DFT results

PBE+D3(BJ) run on TaMoSe3S (space group P3m1) finished: formation energy = -0.8 eV atom⁻¹
r2SCAN+rVV10 run on InSb3Se2Te4 (space group Pm) (remark: doubtful: it includes the strain energy of another functional's geometry) finished: formation energy = -0.3 eV atom⁻¹
r2SCAN run on Al5InSb4As2 (space group Cm) (remark: doubtful: it includes the strain energy of another functional's geometry) finished: formation energy = -0.3 eV atom⁻¹
MACE-MPA-0 (machine-learned potential) run on In4PSb3 (space group Pmm2) finished: formation energy = -0.1 eV atom⁻¹
PBEsol run on CaCu2Ge2 (space group I4/mmm) finished: formation energy = -0.4 eV atom⁻¹
r2SCAN+rVV10 run on TiSiS4 (space group P-4m2) finished: formation energy = -1.0 eV atom⁻¹
PBE run on SrFe2As2 (space group I4/mmm) (remark: doubtful: it includes the strain energy of another functional's geometry) finished: formation energy = -0.4 eV atom⁻¹
PBEsol run on Sn2SSe2Te (space group P-3m1) (remark: doubtful: it includes the strain energy of another functional's geometry) finished: formation energy = -0.1 eV atom⁻¹
PBE run on LaScAl2O6 (space group I-42m) finished: formation energy = -3.2 eV atom⁻¹
PBE run on 3R-cuprous chromite finished: formation energy = -1.4 eV atom⁻¹ [lab value: formation enthalpy -670.8 kJ/mol (delafossite 3R, powder, 298 K, third-law analysis of literature emf data with measured heat capacity)]
PBE run on VCr2AlO6 (space group R3) (remark: not the ground state) finished: formation energy = -2.2 eV atom⁻¹
PBE+U run on GdY2Zn4Sn4 (space group Immm) finished: formation energy = -0.4 eV atom⁻¹
PBE+U run on Sr2Cr4O9F2 (space group C2/m) finished: formation energy = -2.5 eV atom⁻¹
PET-OMAD-S (machine-learned potential) run on Ge3Si2C (space group Cm) finished: formation energy = 0.4 eV atom⁻¹
MACE-MPA-0 (machine-learned potential) run on Nb3VN4 (space group Pm-3m) finished: formation energy = -0.9 eV atom⁻¹
PET-OMat-S (machine-learned potential) run on LuW6Sn6 (space group P6/mmm) finished: formation energy = 0.2 eV atom⁻¹
SCAN run on BaTi2SnO6 (space group P4/mmm) finished: formation energy = -2.9 eV atom⁻¹
LAK run on Hf2CN (space group Fd-3m) (remark: doubtful: it includes the strain energy of another functional's geometry) finished: formation energy = -1.5 eV atom⁻¹
SevenNet-0 (machine-learned potential) run on ScTaO2S2 (space group R-3m) finished: formation energy = -1.7 eV atom⁻¹
PBE+U run on CaLa2VO6 (space group R-3) finished: formation energy = -3.4 eV atom⁻¹
LDA run on Pb3Ge2Te5 (space group R-3m) (remark: doubtful: it includes the strain energy of another functional's geometry) finished: formation energy = -0.2 eV atom⁻¹
RPBE run on Y3Sc2InN6 (space group P3m1) (remark: doubtful: it includes the strain energy of another functional's geometry) finished: formation energy = -1.2 eV atom⁻¹
PBEsol run on Rb2Cs2PCl (space group R-3m) (remark: doubtful: it includes the strain energy of another functional's geometry) finished: formation energy = -0.8 eV atom⁻¹
LDA run on InGa3Al2Sb6 (space group P3m1) finished: formation energy = -0.1 eV atom⁻¹
PBE run on YMn6Sn4Ge2 (space group P6/mmm) finished: formation energy = -0.2 eV atom⁻¹
PET-MAD-S 1.6 (machine-learned potential) run on Zr3Ti3C2N4 (space group Cm) finished: formation energy = -1.7 eV atom⁻¹
r2SCAN run on Hf2ZrCrN4 (space group Pmm2) (remark: doubtful: it includes the strain energy of another functional's geometry) finished: formation energy = -1.7 eV atom⁻¹
SevenNet-0 (machine-learned potential) run on 51R-SiC (space group R3m) finished: formation energy = -0.3 eV atom⁻¹ [lab value: SiC (phase not stated): formation enthalpy -65.3 kJ/mol, or -0.338 eV/atom (298 K)]
SevenNet-l3i5+D3(BJ) (machine-learned potential) run on Sr2ZrSnO6 (space group Amm2) finished: formation energy = -2.8 eV atom⁻¹
r2SCAN+rVV10 run on RuNiSi2 (space group Pmn21) finished: formation energy = -0.6 eV atom⁻¹
PBE run on Hf3Pt (space group P63/mmc) finished: formation energy = -0.4 eV atom⁻¹
rSCAN run on WNi2 (space group I4/mmm) (remark: doubtful: it includes the strain energy of another functional's geometry) finished: formation energy = 0.0 eV atom⁻¹